[DFT-LDA] zinc-blende SiGe (space group F-43m), +1% biaxial strain in the (001) plane: volume = 20.8 Å³/atom
[PET-MAD-S 1.6 (machine-learned potential)] MgGeN2 (space group P3m1): volume = 12.0 Å³/atom
[GGA-PBE] rutile SnO2 (space group P42/mnm), started as Pnnm: volume = 12.5 Å³/atom [experiment: volume 11.92 Å³/atom (diffraction)]
[PBE+D3] CdCl2 (space group R-3m): volume = 25.3 Å³/atom [experiment: volume 24.94 Å³/atom (diffraction)]
[PET-OMat-S (machine-learned potential)] YGaN2 (space group P3m1), -1.5% biaxial strain in the (11-20) plane: volume = 15.0 Å³/atom
[GFN1-xTB (tight binding)] zinc-blende BAs: volume = 13.1 Å³/atom [experiment: volume 13.63 Å³/atom (diffraction)]
[Vashishta (force field)] cubic InP (space group F-43m), at 8 GPa: volume = 23.2 Å³/atom [experiment: InP (F-43m) at ambient pressure: volume 25.41 Å³/atom (diffraction)]
[AM05] zinc-blende HgSe (space group F-43m), at 8 GPa: volume = 25.8 Å³/atom [experiment: HgSe (F-43m) at ambient pressure: volume 28.07 Å³/atom (diffraction)]
[RPBE] 2H-Si: volume = 20.7 Å³/atom [experiment: Si (Fd-3m): volume 20.02 Å³/atom (diffraction)]
[SevenNet-0 (machine-learned potential)] AlB2-type VB2 (space group P6/mmm): volume = 7.9 Å³/atom [experiment: volume 7.93 Å³/atom (295 K, diffraction)]
[r²SCAN] Al2PAs (space group P3m1), +1.2% biaxial strain in the (11-20) plane: volume = 22.1 Å³/atom
[GGA-PBE] AlB2-type ZrB2 (space group P6/mmm): volume = 10.3 Å³/atom [experiment: volume 10.18 Å³/atom (diffraction)]